First-principles data

Task: estimate the r²SCAN result for BaMg5Hg2 (Immm).
Answer: density ρ 5.21 g/cm3, energy relative to competing phases 0 meV per atom, cohesive energy Ec 1.72 eV/atom and electronic density of states at the Fermi level N(EF) 0.49 per eV per atom

Task: estimate the r²SCAN result for the (105) surface of Li2 O3 Ta1 (Immm).
Answer: workfunction 1.70 eV

Task: estimate the r²SCAN result for the point defect V(N)⁰ in Ca5 N6 Ti2 (C2/c) (N-rich).
Answer: defect formation energy 3.49 eV

Task: estimate the r²SCAN result for As1 Te1 Ti1 (Immm).
Answer: density ρ 6.83 g/cm3, energy relative to competing phases 14 meV per atom, cohesive energy Ec 4.03 eV/atom and electronic density of states at the Fermi level N(EF) 0.12 per eV per atom

Task: estimate the r²SCAN result for the (11-1) surface of Be2Ge2As3P (C2).
Answer: surface formation energy 0.96 J m⁻²

Q: What does r²SCAN give for the (112) surface of Pd8Au2Te (C2/m)?
A: The workfunction is 5.08 eV.

Task: estimate the r²SCAN result for In1 Li1 S2 (Pna21).
Answer: shear modulus 18 GPa and modulus of elasticity 46 GPa

Task: estimate the G0W0@r2SCAN result for Ge1 Li2 O3 (Cmc21) (start: r²SCAN).
Answer: smallest direct energy gap from single-shot GW with r²SCAN orbitals and eigenvalues 7.12 eV and energy difference between the lowest direct and fundamental quasiparticle gaps (G₀W₀, r²SCAN starting point) 0.03 eV
Experiment gives Ge1 Li2 O3 (Cmc21) an optical gap of 6.0 eV.